[PBEsol] TiNbMn₂ [P4/mmm] (remark: doubtful): average Fermi velocity = 3.734 10⁵ m/s
[PET-OMat-S (machine-learned potential)] ZrMnGaC [P6̄m2]: isotropic shear modulus μ (Hill approximation) = 77.59 GPa, isotropic Young's modulus in the Voigt–Reuss–Hill (VRH) scheme = 195.2 GPa, C11 = 232.4 GPa, C12 = 90.03 GPa, C13 = 88.08 GPa, C33 = 214.2 GPa
[r2SCAN] Al₂SSe₂ [Cc], uniaxial strain ∥ [001]: -1%: V/N = 24 Å3/atom
[MACE-MPA-0+D3(BJ) (machine-learned potential)] B2 strontium monoxide, under 5 GPa pressure: V/N = 15 Å3/atom [expt.: SrO (Fm-3m) at ambient pressure: volume = 17.18 Å³/atom (diffraction)]
[SOGGA11] Sr2PdH4 [I4/mmm]: bulk elastic modulus = 31 GPa
[r2SCAN] ordered Ta₀.₅Nb₀.₅As [Imm2], under biaxial strain of -2.4% in the (001) plane: cell parameter a = 3.359 Å, lattice parameter b = 3.375 Å, lattice constant c = 12.05 Å, calculated density = 10.30 g/cc, mean nearest-neighbor separation = 2.591 Å, min. As–1NN distance = 2.590 Å
[optB88-vdW] HfV₂SiC₄ [P3m1]: near-Fermi-level density of states (DOS, window half-width ≈ 0.2 eV) = 0.676 states/eV per atom
[MACE-MPA-0 (machine-learned potential)] HfWCSi [R3m]: formation enthalpy = -0.4 eV per atom